{"formula": "Ba6In2NF", "sg": "#225", "case": "ε_[001] = -1.2%, uniaxial", "xc": "PET-MAD-S 1.6 (machine-learned potential)", "energy relative to the unstrained structure [meV atom⁻¹]": 0.699, "uniaxial tensile stress (negative in compression) [GPa]": -0.572}
{"formula": "CsGeI2Br", "sg": "#123", "xc": "MACE-MPA-0 (machine-learned potential)", "atomic volume [Å³ per atom]": 41}
{"formula": "Y2HfGeO7", "sg": "Cm", "case": "+0.8% uniaxial strain along [010]", "xc": "HSE06@PBE", "theoretical minimum direct band gap [eV]": 6.122}
{"formula": "SrPbZr2O6", "sg": "#123", "xc": "GGA-PBE", "theoretical band gap [eV]": 3.1}
{"formula": "K2NiF4-type Ca2SiO4", "case": "(110) biaxial strain, ε = +2%", "xc": "GGA-PBEsol", "cell length a [Å]": 3.589, "c [Å]": 11.84, "density [g cm⁻³]": 3.752, "average nearest-neighbour interatomic distance [Å]": 1.967, "d_min(Ca–first shell) [Å]": 2.360, "d_max from Ca to its first coordination shell [Å]": 2.576, "experimental value": "unstrained Ca2SiO4 (form I, monoclinic, P21/c): density = 3.27 g/cm³; unstrained Ca2SiO4 (α_HP, I4/mmm): a = 3.564, c = 11.66 Å"}
{"formula": "HfSi3O8", "sg": "#5", "case": "at 9 GPa", "xc": "GGA-PBE", "theoretical band gap [eV]": 3.9}
{"formula": "SrCaO2", "sg": "#166", "xc": "GGA-PBE", "theoretical band gap [eV]": 3.4}
{"formula": "W3MoS2Se6", "sg": "#6", "case": "+3% strain along the [010] axis, no transverse cell relaxation", "xc": "PBE+D3(BJ)", "average nearest-neighbour interatomic distance [Å]": 2.470, "d_min(W–first shell) [Å]": 2.394, "d_max from W to its first coordination shell [Å]": 2.553}
{"formula": "Ge3Si3N8", "sg": "#174", "case": "under biaxial strain of -3% in the (0001) plane, other dimensions fixed", "xc": "LDA", "theoretical band gap [eV]": 3.6}
{"formula": "SnO", "case": "sheet, -1.5% uniaxial strain along a shortest lattice vector", "xc": "r²SCAN", "ionization potential (IP) [eV]": 5.8}
{"formula": "WPBr", "sg": "#187", "xc": "PBE+D3(BJ)", "density [g cm⁻³]": 9.182, "average nearest-neighbour interatomic distance [Å]": 2.545, "cell length a [Å]": 3.168, "c [Å]": 12.27, "mean distance d_avg of the 3 nearest atoms from the P site [Å]": 2.444}
{"formula": "NbAl2", "sg": "#225", "xc": "r²SCAN", "atomic volume [Å³ per atom]": 20}
{"formula": "HfSnO4", "sg": "#115", "xc": "GGA-PBEsol", "wavenumber of the lowest-lying optical phonon at the Brillouin zone centre (negative if imaginary) [cm-1]": 37.36, "average high-frequency dielectric constant": 5.249, "orientationally averaged refractive index in the long-wavelength limit": 2.291, "signed birefringence (nε − nω)": -0.066}
{"formula": "Sr2CP2Cl2", "sg": "C2/m", "case": "-3% biaxial strain in the (001) plane, other dimensions held", "xc": "LDA", "theoretical band gap [eV]": 1.1}
{"formula": "SrPbSn2O6", "sg": "#25", "xc": "GGA-PBEsol", "K0 [GPa]": 145}
{"formula": "InGa3Al2As6", "sg": "#5", "case": "+3.6% [001]/[010] shear strain", "xc": "GGA-PBE", "hole effective mass mh* harmonically averaged over directions [m_e]": 0.088, "energy relative to the unstrained structure [meV atom⁻¹]": 4.684, "τ [GPa]": 1.690}
{"formula": "hcp Cu", "xc": "PBE+D3", "atomic volume [Å³ per atom]": 11, "experimental value": "Cu (Fm-3m): volume = 11.81 Å³/atom (diffraction)"}
{"formula": "Mn3OF5", "sg": "#12", "xc": "r²SCAN", "largest single-site spin moment (m_max) [Bohr magnetons]": 4.640}
{"formula": "Rb2AuInBr6", "sg": "#225", "case": "lattice parameters set to Rb2AuInI6 values", "xc": "GGA-PBE", "remark": "doubtful", "average nearest-neighbour interatomic distance [Å]": 3.160}
{"formula": "PtCu3", "sg": "#221", "xc": "EAM (force field)", "G_Hill [GPa]": 51.70, "E_Hill [GPa]": 140.3, "elastic stiffness coefficient c11 [GPa]": 196.4, "elastic stiffness coefficient c12 [GPa]": 146.4, "elastic stiffness coefficient c44 [GPa]": 83.79, "Voigt-Reuss-Hill Poisson ratio ν_VRH": 0.357}
{"formula": "HgF2", "sg": "P42/mnm", "xc": "PET-OMat-S+D3(BJ) (machine-learned potential)", "atomic volume [Å³ per atom]": 17, "experimental value": "HgF2 (Fm-3m): volume = 14.17 Å³/atom (diffraction)"}
{"formula": "W3MoS8", "sg": "#25", "xc": "GLLB-SC", "hole effective mass mh* harmonically averaged over directions [m_e]": 0.741}
{"formula": "TiNiGeSi", "sg": "#6", "xc": "GGA-PBEsol", "ΔEf [eV per atom]": -0.5}
{"formula": "Co2PdPtCu4", "sg": "#99", "xc": "revTPSS", "magnetic moment [μB/atom]": 0.5}